First-principles data

compound	symmetry	system	method	remark	result	experiment
La3Cu2Ga4	C2/m	-	HSE	-	calculated band gap 0.00 eV	-
tetragonal LaCo2Zn2	I4/mmm	-	r²SCAN	-	electronic DOS in a window of about ±0.2 eV centered on the Fermi energy 0.691 states/eV per atom; G_Hill 32.41 GPa; aggregate Young's modulus Y (VRH) 88.05 GPa; elastic tensor component C11 154.4 GPa; elastic tensor component C12 55.48 GPa; elastic tensor component C13 90.25 GPa	-
monoclinic Cr3AgO8	C2/m	-	LDA	-	net spin moment 0.24 μ_B/atom	-
Cr2NbVO8	Pmmm	-	HSE	-	largest local magnetic moment (spin contribution) 2.808 Bohr magnetons	-
Heusler Co2FeGe	Fm-3m	-	PET-OMat-S (machine-learned potential)	-	G_Hill 62.95 GPa; aggregate Young's modulus Y (VRH) 167.9 GPa; elastic tensor component C11 208.8 GPa; elastic tensor component C12 147.4 GPa; elastic tensor component C44 101.3 GPa; polycrystalline Poisson's ratio ν (Hill average) 0.333	-
monoclinic MgZnW2O8	P2	-	LDA	-	cell volume per atom 10.6 Å³ per atom	-
orthorhombic Zn3SSeTe	Imm2	uniaxial strain ∥ [010]: -1.5%	r²SCAN	-	longest Se bond length in the first coordination shell 2.462 Å; average strain perpendicular to the loading direction 0.442 %	-
tetragonal SrLaF5	P4/mmm	-	r²SCAN	-	ΔE_f -4.34 eV atom⁻¹	-
tetragonal BaIrGa6	P4/mmm	-	optB88-vdW	-	electronic DOS in a window of about ±0.2 eV centered on the Fermi energy 0.369 states/eV per atom	-
monoclinic Pu	P2_1/m	-	GGA-PBEsol	doubtful	smallest separation between any plutonium atom and another atom 2.372 Å	-
rhombohedral AlBN2	R3m	keeping the GaBN2 lattice	QSGW	-	calculated band gap 5.31 eV	-
CaAgBi	P63mc	at 4 GPa	r²SCANh	-	cell volume per atom 24.7 Å³ per atom	-
trigonal WSn2PtTe8	P3m1	-	HSE	-	electronic DOS in a window of about ±0.4 eV centered on the Fermi energy 0.410 states/eV per atom	-
rhombohedral Sc4Pt2PdLi	R-3m	-	PBEsol+DMFT	-	calculated band gap 0.00 eV	-
6H-ZnS	-	(10-10) plane strained biaxially by -1%	vdW-DF	-	calculated band gap 2.07 eV	unstrained ZnS (6H, P63mc): band gap = 3.84 eV
rhombohedral Sn2HfGeO6	R3	-	TM	doubtful: it includes the strain energy of another functional's geometry	ΔE_f -2.10 eV atom⁻¹	-
orthorhombic PbZrO3	Amm2	-	r²SCAN	-	calculated band gap 3.12 eV	-
rhombohedral Pd3Ni3Ag2AuSn6	R3	-	r²SCAN+SOC	-	electronic DOS in a window of about ±0.4 eV centered on the Fermi energy 0.336 states/eV per atom	-
orthorhombic FeCo	Pnma	keeping the TiCo lattice	optB88-vdW	-	net spin moment 2.18 μ_B/atom	unstrained FeCo (Pm-3m): saturation moment per atom = 2.42 μB (ordered alloy)
rhombohedral MoH3F3	R3m	at 8 GPa	HSE06+D3	-	cell volume per atom 7.7 Å³ per atom	-
monoclinic Ta3SnGe5	C2	-	HISS+SOC	-	calculated band gap 0.00 eV	-
tetragonal URh2Pb2	I4/mmm	-	HSE	-	electronic DOS in a window of about ±0.4 eV centered on the Fermi energy 0.373 states/eV per atom; largest local magnetic moment (spin contribution) 2.972 Bohr magnetons	-
tetragonal SrAg2Te2	I4/mmm	-	r²SCAN+D3(BJ)	-	direction-averaged hole mass m_h (harmonic mean) 0.433 m₀; relative energy vs. the P-3m1 polymorph 55.07 meV atom⁻¹	-
orthorhombic BiNbO4	Cmc2_1	uniaxial strain ∥ [100]: -1%	PET-OMat-S (machine-learned potential)	-	cell volume per atom 14.7 Å³ per atom	unstrained BiNbO4 (P-1): volume = 13.55 Å³/atom (diffraction)
isoferroplatinum (FePt3)	-	at 2.5 GPa	MVS	not the ground state	electronic DOS in a window of about ±0.2 eV centered on the Fermi energy 0.591 states/eV per atom; mean carrier speed at the Fermi energy 4.580 10⁵ m/s; electron spin polarization in an energy window around E_F -54.78 %; largest local magnetic moment (spin contribution) 3.505 Bohr magnetons	FePt3 (Pm-3m) at ambient pressure: ordered moment = 3.3 μB (for Fe, neutron diffraction)
Ta3Cu	Cmmm	at 8 GPa	r²SCAN	-	a-axis length 3.437 Å; unit cell dimension b 4.270 Å; cell parameter along the c axis 8.648 Å; theoretical density 15.87 g/cc; avg. NN distance r_NN 2.662 Å; ⟨d_NN⟩ (Cu site, 14-fold coordination) 2.863 Å	-
cubic SrPtSn	P2_13	-	rMGGAC	-	electronic DOS in a window of about ±0.4 eV centered on the Fermi energy 0.379 states/eV per atom	-
trigonal Cu3AlGa2Te6	P31m	-	GGA-PBEsol	-	cell volume per atom 26.9 Å³ per atom	-
Fe6Co	R-3m	at 1.5 GPa	PBEsol+DMFT	-	largest persistent d-electron local moment in the paramagnet 1.870 Bohr magnetons; largest instantaneous d-shell moment m_inst 2.383 Bohr magnetons	-
Co3Ni	P4/mmm	-	LDA	-	Debye temperature Θ_D from the average sound velocity 558.6 K	-
orthorhombic Nb5Ru	Cmmm	-	TASK	-	electronic DOS in a window of about ±0.2 eV centered on the Fermi energy 0.694 states/eV per atom	-
rhombohedral TiRhCoGe	R3m	-	HSE	-	net spin moment 0.00 μ_B/atom	-